Computed values

We ran r2SCAN on ZrAl3C3 in R3m and found that its shear modulus is 142 GPa and its Young's modulus is 340 GPa.
When Rb$_2$BaCr$_2$O$_8$ in R$\bar{3}$m, #166 is calculated with r2SCAN, the net moment is 0.00 μB per atom.
When K$_2$CoF$_5$ in P4/mmm, #123 is calculated with r2SCAN, the density is 3.03 g/cm³ and the cohesive energy is 4.02 eV/atom.
When Mn₂O₆ReY in P2₁ is calculated with r2SCAN, the calculated band gap is 0.55 eV.
When SrLu$_2$BeO$_5$ in I4/mcm, #140 is calculated with r2SCAN, the density is 8.64 g/cm³, the energy above competing phases is 26 meV/atom and the cohesive energy is 6.62 eV/atom.
We ran r2SCAN+U on Fe$_8$O$_9$ in P$\bar{3}$, #147 and found that its net moment is 0.00 μB per atom.
We ran PBE on V$_2$AlB$_6$ in P6/mmm, #191 and found that its net moment is 0.00 μB per atom.
We ran r2SCAN+rVV10 on Lu2Bi2Hf3S12 in C2/m and found that its net moment is 0.00 μB per atom.
When Ba$_3$FeNbO$_7$ in I4mm, #107 is calculated with r2SCAN, the largest atomic moment is 3.70 μB, the magnetisation is 0.00 T and the lead of parallel spins over the best other order is -189 meV per magnetic atom.
When CaZnOS in P6$_3$mc, #186 is calculated with r2SCANh, the calculated band gap is 3.82 eV. Experiment gives it a band gap of 3.7 eV (experimental value quoted from Sambrook et al. 2007).
When LaRhPd2 in P4/mmm is calculated with PBE, the net moment is 0.00 μB per atom.
We ran r2SCAN+rVV10 on MgMnSbF$_7$ in P1, #1 and found that its lead of parallel spins over the best other order is -1 meV per magnetic atom.
When LuFeCo in Imma, #74 is calculated with r2SCAN, the net moment is 1.07 μB per atom.
We ran r2SCAN on LiBaMn$_2$As$_3$ in Pmm2, #25 and found that its net moment is 1.14 μB per atom.
When Gd$_2$CoGa$_8$ in P4/mmm, #123 is calculated with r2SCAN, the energy of formation is -0.47 eV per atom.
We ran r2SCAN on WCoB in P$\bar{6}$2m, #189 (spin polarisation off) and found that its density is 13.83 g/cm³, its cohesive energy is 6.56 eV/atom and its states at Fermi level is 0.65 per eV per atom. As measured, WCoB (Pnma) has a density of 13.69 g/cm³.